Computed values

| Crystal | Space group | Case | Functional | Volume [Å3/atom] | measured |
|---|---|---|---|---|---|
| α-iron disilicide | - | biaxial ε_∥ = -0.8%, (001) plane | GGA-PBEsol | 12 | unstrained FeSi2 (P4/mmm): volume 12.88 Å³/atom (diffraction) |
| PbCdSn2Sb4 | I-4 | +1.6% biaxial strain in the (001) plane | GGA-PBEsol | 37 | - |
| double perovskite Sr2AlTaO6 | Fm-3m | - | SevenNet-l3i5 (machine-learned potential) | 12 | - |
| ZrOHI | R-3m | at 2 GPa | HSE06+D3(BJ) | 15 | - |
| NiPtPd8Bi2 | C2/m | at 4.5 GPa | r²SCAN | 16 | - |
| Pt2InZn | Pmmm, No. 47 | - | HSE | 16 | - |
| Ni4AlGe3 | Im-3m, No. 229 | - | r2SCAN+rVV10 | 12 | - |
| MoIr3 | P63/mmc, No. 194 | biaxial ε_∥ = +1.5%, (0001) plane | HISS | 14 | unstrained MoIr3 (P63/mmc): volume 14.29 Å³/atom (diffraction) |